r²SCAN run on Al2Cu2Ti in I4/mmm finished: cell volume per atom = 14 Å3/atom
MACE-MPA-0 (machine-learned potential) run on wurtzite ZnTe in P6_3mc, +2% biaxial strain in the (11-20) plane finished: cell volume per atom = 31 Å3/atom; vs measured: unstrained ZnTe (P63mc): volume 27.59 Å³/atom (diffraction)
TM run on NaLuRuH6 in F-43m finished: cell volume per atom = 9 Å3/atom
BEEF-vdW run on InY3N in Pm-3m finished: cell volume per atom = 22 Å3/atom